Simulation summary

| formula | symmetry | system | method | remark | result | measured |
|---|---|---|---|---|---|---|
| CuS2C2O6F6 | P-1 | - | DFT-LDA | - | magnetization M 0.00 μB/atom | - |
| FeCo2Ge | P4/mmm | +1.6% biaxial strain in the (001) plane, other dimensions held | GGA-PBEsol | - | magnetization M 1.34 μB/atom | unstrained FeCo2Ge (full-Heusler, Fm-3m): saturation moment per atom 1.385 μB |
| Ba$_{2}$InAl | R3m | - | HSE | doubtful: it includes the strain energy of another functional's geometry | formation enthalpy -0.34 eV per atom | - |
| Ti4CoCu8Al3 | P4/mmm | at 16 GPa | HSE | doubtful: the cell isn't fully relaxed | mean atomic volume 12.4 A^3/atom | - |